Calculated properties

LDA gives palmierite-type Sr$_{3}$P$_{2}$O$_{8}$ (biaxially strained by +1.6% in the (0001) plane) (remark: without LO-TO splitting) an ω$_{max}$(Γ) of 1052 1/cm. In experiments on unstrained Sr3P2O8 (R-3m), the highest zone-centre phonon is 1071 cm⁻¹ (powder, Raman). PBE gives hexagonal V$_{4}$C$_{3}$Si [P6$_{3}$/mmc] a DOS near E$_{F}$ (about ±0.4 eV) of 0.576 states/eV per atom. LDA gives trigonal NbSSe [P-3m1] (with the lattice vectors of MoSSe) a calculated bandgap energy of 0.00 eV. PBEsol predicts that hexagonal manganese sulfide [P6$_{3}$/mmc] (at p = 7.5 GPa) has a lattice parameter a of 3.198 Å, a c-axis length of 5.524 Å, a calculated density of 5.905 g cm⁻³, an average nearest-neighbor distance ⟨d$_{NN}$⟩ of 2.306 Å, a shortest S nearest-neighbour distance of 2.306 Å and a longest center-to-vertex distance in the S coordination polyhedron of 2.306 Å. Measurements on MnS (cubic, Fm-3m) at ambient pressure find a density of 3.99 g/cm³ (theoretical density).